DFT results

DFT (PBEsol) run on Rb3NaAg2Bi2 [Pm] (remark: without LO-TO splitting) finished: highest Γ-point phonon frequency = 172 cm^-1
MACE-MPA-0 (machine-learned potential) run on Al₃CoIr₂ [P4/mmm] (remark: without LO-TO splitting) finished: highest Γ-point phonon frequency = 371 cm^-1
rVV10 run on Ni₄FeMn₃ [P4/mmm] (remark: without LO-TO splitting) finished: highest Γ-point phonon frequency = 266 cm^-1
PET-OMAD-S (machine-learned potential) run on CdNb₄C₂As [P-6m2] (remark: without LO-TO splitting) finished: highest Γ-point phonon frequency = 627 cm^-1
Tersoff (force field) run on elemental silicon (Si) [C2/m] (remark: without LO-TO splitting) finished: highest Γ-point phonon frequency = 552 cm^-1 [experiment: Si (Fd-3m): highest zone-centre phonon 520 cm⁻¹ (Raman scattering)]
HSE06+D3 run on C₆H₃I₃ [P2₁2₁2₁], under 1.5 GPa (remark: without LO-TO splitting) finished: highest Γ-point phonon frequency = 3217 cm^-1
PET-OMat-S (machine-learned potential) run on Cu₂GeSe₂Te [Imm2] (remark: without LO-TO splitting) finished: highest Γ-point phonon frequency = 245 cm^-1
DFT (PBEsol) run on RbNa2AgO2 [I4/mmm] (remark: without LO-TO splitting) finished: highest Γ-point phonon frequency = 526 cm^-1
DFT (PBEsol) run on V4InC2As [P-6m2] (remark: without LO-TO splitting) finished: highest Γ-point phonon frequency = 680 cm^-1
DFT (PBEsol) run on Cs2UO2Cl4 [C2/m], +2.25% biaxial strain in the (001) plane (remark: without LO-TO splitting) finished: highest Γ-point phonon frequency = 887 cm^-1 [experiment: unstrained Cs2UO2Cl4 (C2/m): highest zone-centre phonon 922 cm⁻¹ (infrared spectroscopy)]
r²SCAN+D3(BJ) run on SnHfSe₄ [P-3m1], biaxial ε∥ = +2%, (0001) plane (remark: without LO-TO splitting) finished: highest Γ-point phonon frequency = 254 cm^-1
DFT (PBEsol) run on WMoO₆ [P4mm] (remark: without LO-TO splitting) finished: highest Γ-point phonon frequency = 1009 cm^-1
PET-MAD-S 1.6 (machine-learned potential) run on IrSb [F-43m] (remark: without LO-TO splitting) finished: highest Γ-point phonon frequency = 214 cm^-1
DFT (PBEsol) run on Au₅MnSb [P4/mmm] (remark: without LO-TO splitting) finished: highest Γ-point phonon frequency = 167 cm^-1
DFT (PBEsol) run on RuMn₄Ge [Cmmm] (remark: doubtful; without LO-TO splitting) finished: highest Γ-point phonon frequency = 283 cm^-1
DFT (PBEsol) run on Ir2Ni3 [I4/mmm] (remark: without LO-TO splitting) finished: highest Γ-point phonon frequency = 273 cm^-1